DFT results

Formula & Symmetry & System & Method & Computed band gap [eV] & lab value \\
\hline
tetragonal BaTiO$_3$ & - & - & PBE0 & 3.9 & band gap = 3.3 eV (n-type) \\
Al2Te3 & R3 & - & GW (G0W0@PBE) & 1.5 & Al2Te3 (phase not stated): band gap = 2.4 eV \\
CaGaGeH & P3m1 & - & HSE06@PBE & 1.0 & - \\
Mn$_2$As & P4/nmm, No. 129 & no spin & LDA & 0.0 & - \\
orthorhombic NiSi & Pnma, No. 62 & at 20 GPa & PBEsol & 0.0 & NiSi (Pnma) at ambient pressure: band gap = 0 eV (a metal, no gap) \\
Ga$_4$TeSe$_3$ & P3m1, No. 156 & +1.2% uniaxial strain along [11-20] & PBE+rVV10L & 0.3 & - \\
LiLaV2O7 & I-4m2 & on the lattice of LiLaNb2O7 & PBEsol & 0.2 & - \\
MgZnO2 & C2 & +1.5% uniaxial strain along [010], other dimensions held & PBEsol & 1.8 & MgZnO2 (alloy, P63mc): band gap = 4.5 eV (film) \\